DFT results

chalcopyrite CuBSe2 (I-42d) by HSE06+D3 => computed least direct gap 2.27 eV, computed band gap with spin-orbit coupling 2.23 eV, density 5.91 g/cm³, energy above competing phases -37 meV/atom
CdCu16Sr7Si8Se32 (C2) by r2SCANh => computed least direct gap 1.88 eV, density 4.94 g/cm³, energy above competing phases 48 meV/atom
Zn3In2O6 (P21/m) by HSE06 => computed least direct gap 2.41 eV, computed band gap with spin-orbit coupling 2.38 eV [lab value: Zn3In2O6 (lamellar, wurtzite-type ZnO slabs interspersed with InO3 lamella, R-3m): band gap 2.6 eV]
Ga10Si2O19 (Cmc21) by HSE06 => computed least direct gap 4.19 eV, computed band gap with spin-orbit coupling 4.15 eV
Ba3GeI2 (C2/m) by HSE06 => computed least direct gap 0.87 eV, computed band gap with spin-orbit coupling 0.65 eV, density 4.53 g/cm³, energy above competing phases -29 meV/atom
ordered Ge0.875Si0.125 (P-43m) by HSE06 => computed least direct gap 1.13 eV, computed band gap with spin-orbit coupling 0.74 eV
NbTl3S4 (Fdd2) by HSE06 => computed least direct gap 2.68 eV, computed band gap with spin-orbit coupling 2.49 eV [lab value: NbTl3S4 (I-43m): band gap 2.58 eV]
PbSiO4 (I41/amd) by HSE06 => computed least direct gap 2.04 eV, computed band gap with spin-orbit coupling 2.07 eV
SnHgAg2TeSe3 (Cm) by HSE06 => computed least direct gap 0.26 eV, computed band gap with spin-orbit coupling 0.20 eV
GaCeO3 (R-3c) by HSE06 => computed least direct gap 3.69 eV, density 7.38 g/cm³, energy above competing phases 9 meV/atom [lab value: GaCeO3 (perovskite): density 7.333 g/cm³ (from unit-cell volume)]
In7MnAg8Te12Se3I (P1) by HSE06 => computed least direct gap 1.07 eV
Ho2YbN2 (P-3m1) by HSE06 (remark: 4f levels left out) => computed least direct gap 0.64 eV
Sr2YNbO6 (P21/c) by HSE06 => computed least direct gap 4.92 eV, computed band gap with spin-orbit coupling 4.89 eV [lab value: band gap 3.9 eV (powder, diffuse reflectance)]
orthorhombic perovskite InLaO3 by HSE06 => computed least direct gap 4.34 eV, density 7.16 g/cm³, energy above competing phases -15 meV/atom
InAs by HSEsol => computed least direct gap 0.42 eV, density 5.70 g/cm³, energy above competing phases -267 meV/atom [lab value: band gap 0.36 eV (sphalerite, at Γ), density 5.672 g/cm³ (single crystal, 293 K)]
ordered GaGe0.5Si0.5Se (R3m) by HSE06 => computed least direct gap 1.32 eV, computed band gap with spin-orbit coupling 1.30 eV